Computed values

Calculations on Mg₂Zn₆SeSTe₆ (space group Cm) with GW (G₀W₀@HSE06) yield a computed smallest direct gap of 2.673 eV.
Calculations on Ta₂Pt₂SiGe (space group Pm) with hybrid DFT (HSE06) yield a density of states within about 0.2 eV of the Fermi level of 0.263 states/eV per atom.
Calculations on Nb₃FeCu (space group Fmmm) (-2.25% equibiaxial strain in (001)) with SCAN+rVV10 yield a density of states within about 0.2 eV of the Fermi level of 1.073 states/eV per atom.
Calculations on C₆NH₆Br₃ (space group P2₁/m) (-2% equibiaxial strain in (001)) with r2SCAN+D3(BJ) yield a volume of 13 Å³/atom. In experiments on unstrained C6NH6Br3 (P21/m), the volume is 14.00 Å³/atom (133 K, diffraction).
With DFT (r2SCAN), we obtain for CsNaTlPO₄ (space group I-4) a volume of 18 Å³/atom.
With SevenNet-0 (machine-learned potential), we obtain for TaCu3Al2 (space group P63/mmc) (remark: without LO-TO splitting) a top optical phonon of 334 cm-1.
Calculations on Ag2SnSbSe4 (space group P2/m) (-2.4% biaxial strain in the (001) plane) with DFT (r2SCAN) yield a longest distance from Se to its first shell of neighbours of 2.880 Å and a strain normal to the (001) plane of 2.630 %.
Calculations on C5FeS5 (space group C2/c) (at 6 GPa) with HSE12 yield a computed smallest direct gap of 2.442 eV and a hole mass (harmonic mean over directions) of 1.256 m_e.
With vdW-DF2, we obtain for NaLa₂TlSe₃S (space group C2/m) (C2/m-type order, 50% pairs of dissimilar atoms) a computed band gap of 1.6 eV.
With DFT-PBEsol, we obtain for LiYTi2O6 (space group R3) (on the lattice of LiScTi2O6) (remark: doubtful) a mean electron mass of 2.36 m_e.
Calculations on BaAgTeF (space group P4/nmm) with r2SCANh yield a computed band gap of 2.8 eV.
Calculations on CdSr₂RhO₅ (space group Immm) with DFT (r2SCAN) yield a volume of 14 Å³/atom.
Calculations on C16H48Ge4Tl2P2 (space group P-1) with GW (G₀W₀@PBE) yield a computed band gap of 5.1 eV.
With DFT-PBEsol, we obtain for potassium aluminate (space group Pbca) (-0.8% equibiaxial strain in (001)) (remark: doubtful) a hole mass (harmonic mean over directions) of 3.467 m_e.
Calculations on TaSn₂S₂Se₄ (space group C2/m) (shear strain of +2.25% between the [010] and [100] directions) with DFT (LDA) yield a density of states within about 0.2 eV of the Fermi level of 0.224 states/eV per atom.
Calculations on TaVIr2 (space group I4/mmm) with DFT-PBEsol yield a volume of 15 Å³/atom.
With DSH, we obtain for K6H4ClF (space group C2/m) a computed smallest direct gap of 6.860 eV.
With DFT (r2SCAN), we obtain for Ti₈MnWCo₂ (space group C2/m) a shortest distance from Mn to its first shell of neighbours of 2.543 Å and a longest distance from Mn to its first shell of neighbours of 2.586 Å.
With DFT (r2SCAN), we obtain for Mg₅Au₃ (space group Cmmm) a volume of 18 Å³/atom.
With PET-OMat-S (machine-learned potential), we obtain for chromium(III) selenide (space group P-31c) (+2% equibiaxial strain in (0001)) a volume of 21 Å³/atom. Experimentally, unstrained Cr2Se3 (R-3) has a volume of 19.49 Å³/atom (diffraction).
Calculations on Al₂In₄SbPAs₄ (space group Cm) with PBEsol+D3(BJ) yield a hole mass (harmonic mean over directions) of 0.088 m_e.
Calculations on YPt2Ni (space group P4/mmm) with PET-OMat-S (machine-learned potential) yield an elastic constant C44 of 79.49 GPa, a Poisson's ratio (Hill average) of 0.312, a longitudinal speed of sound in a polycrystal of 4.199 km/s, a transverse speed of sound in a polycrystal of 2.193 km/s and an elastic Debye temperature of 286.7 K.
Calculations on Hg3S2Se (space group P63mc) (+2% biaxial strain in the (0001) plane) with DFT-PBEsol yield a volume of 27 Å³/atom.
Calculations on Be₂SnGeAs₄ (space group I-4) with MACE-MPA-0 (machine-learned potential) yield a volume of 21 Å³/atom.